Computed values

Sn2GeSiO8 (Cmmm), Bi substituting for Sn, 1 in 4 by PBE -> lattice constant a 6.495 Å, lattice constant b 6.642 Å, lattice constant c 6.156 Å, mean distance from the doped site to its 6 nearest neighbours 2.186 Å, change in volume per atom 3.684 %
Na4H3F (P4/mmm) by PBE -> lattice constant a 3.385 Å, lattice constant c 9.571 Å, density 1.726 g/cm³, mean distance to the nearest neighbour 2.374 Å, shortest distance between two atoms 2.360 Å
Al2CS (R3m) by PBEsol -> lattice constant a 3.399 Å, lattice constant c 18.89 Å, density 2.583 g/cm³, mean distance to the nearest neighbour 2.011 Å, shortest distance between two atoms 1.832 Å
Ba2SrTi3O9 (P4mm), chlorine replacing oxygen (site 6 of 6), Cl doping level: 5.56% by PBEsol -> lattice constant a 3.956 Å, lattice constant c 12.33 Å, mean distance from the doped site to its nearest neighbour 2.359 Å, change in volume per atom 3.159 %
PbGe (F-43m) by PBE -> lattice constant a 6.439 Å
Ta2PdSe6 (C2/m) by r²SCAN+D3(BJ) -> lattice constant a 12.56 Å, lattice constant b 3.381 Å, lattice constant c 10.47 Å, density 7.838 g/cm³, mean distance to the nearest neighbour 2.525 Å, β of the conventional cell 116.2 ° [measured: a = 12.418, b = 3.369, c = 10.395 Å (layered monoclinic, single crystal, 100 K, synchrotron single-crystal XRD, on the paper's own axes)]
2H-molybdenum diselenide, antimony replacing molybdenum, biaxial ε∥ = +3% on (0001), doping level 1/8 by PBE+D3(BJ) -> lattice constant a 3.377 Å, lattice constant c 12.54 Å, mean distance from the doped site to its 6 nearest neighbours 2.679 Å, change in volume per atom -0.302 %
Mg2CdZnO4 (Cmmm), fluorine replacing oxygen (next to 2 Cd, 2 Mg and 2 Zn), biaxial ε∥ = -2% on (110), 12.5% F by PBEsol -> lattice constant a 6.101 Å, lattice constant b 6.517 Å, lattice constant c 4.314 Å, mean distance from the doped site to its 6 nearest neighbours 2.281 Å, change in volume per atom 3.012 %